Simulation summary

crystal & space group & case & theory & remark & result & measured \\
\hline
Cu2 Sn1 Ta1 Te5 & P2/c & - & r2SCAN+rVV10 & - & formation energy from the elements -0.24 eV per atom & - \\
B4 Li7 Ni1 Pd12 & R3 & - & r2SCAN & the magnetic order is undecided & net magnetization 0.00 μ_B/atom & - \\
Sc4 Se5 & I4/m & - & r2SCAN+rVV10 & - & theoretical density 4.85 g/cm^3; formation energy ΔE_cp relative to the most competing phases 14 meV per atom; cohesive energy E_c 5.33 eV per atom; Fermi-level density of states 0.41 per eV per atom & - \\
Ge1 N4 Zn2 Zr1 & P-3m1 & - & r2SCAN & - & computed minimum direct band gap 0.18 eV & - \\
Ni1 Se6 Sn1 Y2 & P2_1/c & - & r2SCAN & - & formation energy from the elements -1.23 eV per atom & - \\
Li1 S3 Sc2 (10-12) surface & P-3m1 & - & r2SCAN & - & surface formation energy 0.56 J m-2 & - \\
Bi2 Mn1 O4 & P2_1/c & - & r2SCAN & - & average volume per atom 16.0 Å³/atom & - \\
Ge2 O6 Si1 (100) surface & P4_2/mnm & - & r2SCAN & - & surface formation energy 1.20 J m-2 & - \\
In1 Li1 Mn2 & F-43m & - & r2SCAN & - & net magnetization 0.07 μ_B/atom & - \\
Ta3N4 & I-43d & (100) surface & r2SCAN & perhaps lowered by a distortion & surface formation energy 0.08 J m-2 & - \\
Be1 Ga2 Mn9 Ti6 & C2 & - & r2SCAN & - & bulk modulus 82 GPa & - \\
Mn2 Sb4 Zn3 & Cm & - & r2SCAN+rVV10 & - & theoretical density 6.46 g/cm^3; formation energy ΔE_cp relative to the most competing phases 52 meV per atom; cohesive energy E_c 2.65 eV per atom; Fermi-level density of states 0.27 per eV per atom & - \\
Ag1 Bi3 Ca1 Rh1 Ti1 & Pmm2 & - & r2SCAN & - & maximum magnetic moment on an individual atom 0.58 μB; saturation magnetization 0.00 T; absolute spin polarisation at the Fermi level 0.00 %; lowest energy among non-FM spin configurations, referenced to FM -15 meV per magnetic atom & - \\
MnIrPt & P4mm & (100) surface & r2SCAN & - & surface formation energy 2.42 J m-2 & - \\
Ba2 Br1 Na1 O6 (111) surface & Fm-3m & - & r2SCAN & - & IP 3.78 eV & - \\
C12H8N4S2 (001) surface & P2_1/c & - & r2SCAN+rVV10 & - & surface formation energy 0.15 J m-2 & - \\
Al4 Co3 Mn1 Ni1 & Cmmm & - & r2SCAN & - & average volume per atom 11.8 Å³/atom & - \\
Au3 Bi1 Ca1 F2 & P2_1/m & - & a learned potential, harmonic, on a structure that the potential relaxed and DFT didn't & - & wavenumber of the lowest-lying q = 0 optical phonon computed with an ML potential (negative for an unstable mode) 3 cm-1; highest Γ-point phonon frequency without LO-TO splitting (machine-learning potential) 460 cm-1; lowest cell-doubling zone-boundary phonon frequency (MLIP, imaginary modes shown as negative) 1 cm-1; most negative phonon frequency (MLIP, 0 if no imaginary modes) 0 cm-1; maximum phonon frequency (machine-learning potential) 467 cm-1; average vibrational frequency calculated with a machine-learned force field 158 cm-1 & - \\
Co2 Ge3 Rh3 & Pbam & double counting: fixed, kelvin: 600 & PBEsol+DMFT at 600 K with a fixed double counting, paramagnetic & - & energy gap from paramagnetic DMFT 0.0 eV; m*/m_band (DMFT) 1.40; linear specific-heat coefficient γ (DMFT, per f.u.) 25.0 mJ/(mol K²); largest dynamically screened local magnetic moment along a single axis in the paramagnetic phase (DMFT) 0.30 μB; maximum DMFT instantaneous local moment √⟨m_z²⟩ 1.44 μB & - \\
Co3 Ge1 & Fm-3m & double counting: fixed, bands: r2scan, kelvin: 600 & r2SCAN+DMFT at 600 K with a fixed double counting & - & magnetic-ion character at the poorer band edge in DMFT, set to 0 if gapless or if a wide band determines the gap 0.00 % & - \\
Sc2 Se5 Sr2 & C2/c & - & r2SCAN & - & theoretical density 4.35 g/cm^3; cohesive energy E_c 4.76 eV per atom & - \\
F4 In1 Ti1 & Pnma & - & r2SCAN+U & - & average volume per atom 16.2 Å³/atom & - \\
cubic Laves phase ScNi2 & - & - & r2SCAN & - & net magnetization 0.00 μ_B/atom & - \\
Mn2 Na2 O7 Si2 & P2_1/c & - & r2SCAN+U & - & average volume per atom 12.8 Å³/atom & volume = 12.86 Å³/atom (diffraction) \\